First-principles data

(11-20) SrAgBi surface (P63mc), 4.9 Å slab | HSE06 | calculated Eg (direct) 0.618 eV
(0001) CdO surface (P63/mmc), 4.7 Å slab | LDA | calculated Eg (direct) 0.524 eV [lab value: bulk CdO (rock salt, Fm-3m): smallest direct gap = 2.3 eV]
CuGa2AsTe2 (I-4m2) | r2SCAN | calculated Eg (direct) 0.344 eV
(10-10) SnHgS2 surface (P-3m1), 12.6 Å slab | HSE06 | calculated Eg (direct) 1.030 eV
(1 0 0) SrO2 surface (Immm), 18.9 Å slab | HISS | calculated Eg (direct) 4.126 eV
SrTcO3 (C2/m) | PBEsol | calculated Eg (direct) 0.351 eV
(1 0 0) Mg2TaN3 surface (Cmc21), 10.1 Å slab | TASK | calculated Eg (direct) 4.102 eV
(1 1 0) In2GeS surface (I-42d), 4.2 Å slab | HSE06 | calculated Eg (direct) 2.179 eV
LiO2 (Pbca) | LDA | calculated Eg (direct) 0.283 eV
Na3Ba3AsSb2, (10-10) surface slab, thickness: approx. 7 Å, indexing: ordered cell, substitution: Ca for outermost Ba | HSE06 | calculated Eg (direct) 0.626 eV
CaGa2SiN4 (I-42m) | HISS+SOC | calculated Eg (direct) 4.332 eV | harmonic mean of the directional hole effective masses 0.894 m_0
Bi2O2Se (C2/c) | HISS+SOC | calculated Eg (direct) 2.169 eV
(11-20) CdHg3Se2Te2 surface (R3m), 8.9 Å slab | HSE06 | calculated Eg (direct) 1.452 eV
(0 1 0) BaPbHgO2Br2 surface (Cm), 4.1 Å slab | HSE06 | calculated Eg (direct) 4.304 eV
(0 1 0) ScIn4N5 surface (Cm), 3.5 Å slab | optB88-vdW | calculated Eg (direct) 1.199 eV
SiGe2N4 (P21/m) | HSE06@PBE | calculated Eg (direct) 4.513 eV
ZnPbF6 (R-3) | sX-LDA | calculated Eg (direct) 4.447 eV
(0 1 0) CdSnZnO3 surface (P21/m), 8.8 Å slab | r2SCAN (remark: doubtful) | calculated Eg (direct) 1.337 eV
AlAsSiS (P3m1), two-dimensional crystal, 3 ML | evGW0@r2SCAN | calculated Eg (direct) 2.398 eV
orthorhombic antiperovskite Sr3SiO | HSE06 | calculated Eg (direct) 0.785 eV [lab value: band gap = 0.84 eV (powder, diffuse reflectance)]
SrCuBi (P-6m2), (11-20) surface, 13.6 Å film | HSE06 (remark: doubtful) | calculated Eg (direct) 0.323 eV
(0 1 0) YTaN2O surface (Pmc21), 18.4 Å slab | HSE06 | calculated Eg (direct) 3.453 eV [lab value: bulk YTaN2O (alloy, Pnma): band gap = 2.1 eV (diffuse reflectance)]
NaLi2AgI4 (I-42m) | SG4 | calculated Eg (direct) 3.166 eV
(1 0 0) CaCuAl surface (I4/mmm), 4.3 Å slab | HSE06 (remark: doubtful) | calculated Eg (direct) 0.318 eV
(11-20) MgSnF6 surface (R-3), 13.3 Å slab | HSE06 | calculated Eg (direct) 7.146 eV
(1 0 0) BaS3 surface (Aea2), 13.7 Å slab | HISS | calculated Eg (direct) 2.700 eV [lab value: BaS3 (P-421m): optical gap = 2.6 eV (give or take 0.1, at room temperature, from a Tauc plot of transmittance, on a polycrystalline film)]
PtSiS, (100) film, about 9 Å thick, with O for the outermost S | N12-SX | calculated Eg (direct) 0.990 eV
CsIBr2 (R-3m) | r2SCAN | calculated Eg (direct) 2.418 eV
(11-20) MgZn4S4Te surface (R3m), 5.9 Å slab | HISS | calculated Eg (direct) 3.440 eV
(11-20) GaB2P2Sb surface (P3m1), 7.2 Å slab | r2SCAN | calculated Eg (direct) 0.815 eV
MgZn2Te3 (I-4m2), (100) surface, 10.9 Å film | MS0 | calculated Eg (direct) 2.167 eV
(0 1 0) Rb2CuVS4 surface (Fddd), 6.6 Å slab | HSE12s | calculated Eg (direct) 2.647 eV